DFT (r2SCAN) run on KCaBr3 (potassium calcium bromide) (Cmcm, #63), (001) biaxial strain, ε_∥ = -2.25%, ε_⊥ = 0 (remark: without LO-TO splitting) finished: highest zone-center phonon = 227 cm⁻¹
DFT (r2SCAN) run on In3Al2PSb4 (R3m) (remark: without LO-TO splitting) finished: highest zone-center phonon = 415 cm⁻¹
DFT (PBEsol) run on B4 Nb1 (P63/mmc, #194) finished: volume = 8.7 Å³ per atom
hybrid DFT (HSE06) run on Bi1 Cu1 In4 (P4/mmm, #123) finished: theoretical band gap = 0.00 eV
hybrid DFT (HSE06) run on Nb2N (diniobium nitride) (P42/mnm, #136) finished: density of states within about 0.2 eV of the Fermi level = 0.533 states/eV per atom
hybrid DFT (HSE06) run on K2 O4 Pb1 Zn1 (P2/m, #10) finished: lowest optical phonon at the zone centre (negative if imaginary) = 82.49 cm⁻¹
TPSS run on Ga1 In2 Sb3 (P3m1, #156) finished: density of states within about 0.2 eV of the Fermi level = 0.035 states/eV per atom
hybrid DFT (HSE06) run on Ge1 Sb4 Se7 (P-3m1, #164), under +4.5% shear between [1-100] and [0001] finished: theoretical smallest direct gap = 0.356 eV
DFT (r2SCAN) run on Ge2 Mn1 Ru1 Y1 (F222, #22) finished: density of states within about 0.4 eV of the Fermi level = 0.375 states/eV per atom, spin polarisation near the Fermi level = 8.39 %, largest spin moment on one atom = 3.362 μB
TASK run on Hf1 O6 Si1 Sn2 (R3, #146) finished: hole mass (harmonic mean over directions) = 0.488 m_e
DFT (PBEsol) run on zinc-blende boron phosphide (F-43m, #216) finished: volume = 11.5 Å³ per atom; vs lab value: volume = 11.68 Å³/atom (diffraction)
hybrid DFT (HSE06) run on ordered CuIn0.5Ga0.5S2 (I-4, #82), under +3.6% shear between [001] and [110] finished: lowest optical phonon at the zone centre (negative if imaginary) = 74.36 cm⁻¹
HISS run on C1 Mn2 (Pnnm, #58) (remark: doubtful) finished: volume = 11.2 Å³ per atom
r2SCAN-L run on Li2O (lithium oxide) (Fm-3m, #225), (110) plane strained biaxially by +2.4% finished: volume = 8.2 Å³ per atom; vs lab value: unstrained Li2O (Fm-3m): volume = 8.19 Å³/atom (diffraction)
HSEsol run on B4 Sc1 Y1 (Pmmm, #47), superlattice with a 1 + 1 repeat finished: density of states within about 0.4 eV of the Fermi level = 0.243 states/eV per atom
DFT (PBEsol) run on epsilon1-copper germanide (Pmmn, #59), (010) plane strained biaxially by +1% finished: theoretical band gap = 0.00 eV
Stillinger-Weber (force field) run on ordered Zn0.5Cd0.25Hg0.25S0.75Se0.25 (Amm2, #38) finished: bulk modulus = 69 GPa
PET-OMat-S (machine-learned potential) run on Co4 Ta1 W1 (Cmmm, #65) (remark: doubtful: the cells may differ in a second way, such as a distortion that only some of them made, so their differences needn't come from the stated change) finished: lowest optical phonon at the zone centre (negative if imaginary) = -77.05 cm⁻¹
DFT (LDA) run on FeV (Pm-3m), -2% biaxial strain in the (001) plane (remark: without LO-TO splitting) finished: highest zone-center phonon = 201 cm⁻¹
CHGNet 0.3.0 (machine-learned potential) run on Ag6 As1 P1 S8 (Pm, #6), -2.4% strain applied along the [100] axis finished: lowest optical phonon at the zone centre (negative if imaginary) = 16.04 cm⁻¹
DFT (PBEsol) run on Ba1 Cr1 F6 (R-3, #148) finished: lowest optical phonon at the zone centre (negative if imaginary) = 47.60 cm⁻¹
hybrid DFT (HSE06) run on Cd4 O1 Te3 (P-43m, #215) (remark: doubtful) finished: theoretical band gap = 0.36 eV
DFT (LDA) run on AlZr6Sn (P-6m2), on the lattice of MgZr6Sn finished: density of states within about 0.2 eV of the Fermi level = 0.687 states/eV per atom
rigid-ion Morse (force field) run on gahnite (zinc aluminate), -1.5% strain applied along the [110] axis finished: energy relative to the unstrained cell = 1.644 meV/atom, uniaxial stress, positive in tension = -3.799 GPa
DFT (PBEsol) run on Al1 B3 N4 (P-43m, #215) finished: lowest optical phonon at the zone centre (negative if imaginary) = 452.7 cm⁻¹, mean lattice thermal conductivity at 300 K = 138.9 W/(m K), mean lattice thermal conductivity at 300 K with a single isotope of each element = 146.4 W/(m K)
DFT (PBEsol) run on In3 Mg3 Pd1 Rh2 (P-62m, #189) finished: bulk modulus = 103 GPa
N12 run on MoGeP (P4/nmm) finished: formation energy = -0.27 eV per atom
DFT (PBEsol) run on ordered PtGe0.5Si0.5 (Cm, #8) (remark: without LO-TO splitting) finished: highest zone-center phonon = 315 cm⁻¹
HISS run on Sc2TiO5 (Cmcm) finished: theoretical smallest direct gap = 5.824 eV
optB88-vdW run on Ca1 Cu2 Sc1 Ta1 (I-4m2, #119) (remark: doubtful: it relaxed to a cell whose proportions differ from the given one's by over 8%) finished: density of states within about 0.2 eV of the Fermi level = 1.413 states/eV per atom
DFT (LDA) run on Co4Ir2Ni3 (C2/m) finished: magnetic moment = 0.34 μB per atom
PET-OMat-S (machine-learned potential) run on L10 MnPd (P4/mmm, #123) (remark: not the ground state) finished: lowest optical phonon at the zone centre (negative if imaginary) = 183.8 cm⁻¹